Calculated properties

MgAl$_2$Si$_6$O$_{16}$ (P1)
functional: r²SCAN
theoretical least direct gap: 5.49 eV

Na$_2$Ga$_2$SiS$_6$ (Fdd2)
functional: r²SCAN
r2SCAN gap without the coupling: 3.40 eV
experiment: band gap = 3.93 eV (orthorhombic)

intermetallic Ca$_2$Ag$_5$Al$_5$ (Amm2)
functional: r²SCAN
resistivity times mean free path along worst axis: 28.0 ×10⁻¹⁶ Ω m²

Sr$_2$Pt$_4$Ge$_3$Sb (P$\bar{4}$m2)
functional: r²SCAN
colour CIELAB (L*): 79
colour CIELAB (a*): 0.00
colour CIELAB (b*): 6
colour CIELAB (C*): 6

intermetallic CrMn$_6$Al$_5$ (Cmmm)
functional: r²SCAN
resistivity times mean free path along worst axis: 33.3 ×10⁻¹⁶ Ω m²

KTlGa2Cl8 (R-3)
functional: r²SCAN+rVV10
mean electron mass: 1.00 m_e

intermetallic Ba$_2$Ag$_3$Zn$_4$In (P$\bar{4}$m2)
functional: r²SCAN
quadrupole coupling size (In): 114 MHz
highest NQR line (In): 19.0 MHz

DyS (Fm-3m)
functional: r²SCAN
unscreened plasma energy of free electrons: 7.14 eV
lowest plasmon: 3.09 eV
width of clear window above plasmon: 0.00 eV
plasmonic quality −ε1/ε2 at 633 nm: 4.9
sunlight absorbed by an opaque piece: 18 %
daylight through a 10 nm film: 76 %

intermetallic Sc$_2$ZrZn (P4/mmm)
functional: r²SCAN
plasma frequency: 2.56 eV
rms Fermi velocity: 2.41 ×10⁵ m/s
resistivity times mean free path: 20.4 ×10⁻¹⁶ Ω m²
lowest plasma frequency: 2.35 eV
highest plasma frequency: 2.66 eV
resistivity times mean free path along best axis: 19.1 ×10⁻¹⁶ Ω m²

AlVWO6 (P-31c)
functional: r²SCAN+U
electrons per atom (filled shells, O 2p): 5.0
band centre from the valence band top (filled shells, O 2p): -3.93 eV

calcium zinc titanium oxide (CaZn$_2$Ti$_2$O$_7$) (Imm2)
functional: HSE
theoretical least direct gap: 4.85 eV
theoretical band gap with spin-orbit coupling: 4.31 eV

Er2Al3Ge4 (Cmce)
functional: r²SCAN
remark: metallic, and in good metals electrons carry most of the heat
bulk over shear modulus: 1.87
longitudinal sound speed: 4.57 km/s
transverse sound speed: 2.55 km/s
mean sound speed: 2.84 km/s
Debye temperature: 318 K
minimum lattice thermal conductivity: 0.76 W/(m K)

thallium molybdenum sulfide (Tl$_2$Mo$_9$S$_{11}$) (R$\bar{3}$)
functional: r²SCAN
plasma frequency: 0.82 eV
rms Fermi velocity: 1.22 ×10⁵ m/s
resistivity times mean free path: 98.5 ×10⁻¹⁶ Ω m²
lowest plasma frequency: 0.51 eV
highest plasma frequency: 0.93 eV
resistivity times mean free path along best axis: 77.5 ×10⁻¹⁶ Ω m²

intermetallic LaMg$_3$Pt (P2$_1$/m)
functional: r²SCAN
mean Bader basin volume (La): 24.8 Å³
mean Bader basin volume (Mg): 17.1 Å³
mean Bader basin volume (Pt): 42.8 Å³

TiN (R3m)
functional: r²SCAN
volume: 9.6 Å³/atom
experiment: TiN (Fm-3m): volume = 9.51 Å³/atom (diffraction)

strontium lanthanum indium antimonide (Sr$_2$LaIn$_2$Sb$_4$) (C2/m)
functional: r²SCAN+rVV10
states at the Fermi level per eV per atom of its element (Sr 4d): 0.40
states at the Fermi level per eV per atom of its element (La 5d): 0.98
states at the Fermi level per eV per atom of its element (La 4f): 0.11
states at the Fermi level per eV per atom of its element (In 5s): 0.30
states at the Fermi level per eV per atom of its element (In 5p): 0.20
states at the Fermi level per eV per atom of its element (Sb 5s): 0.014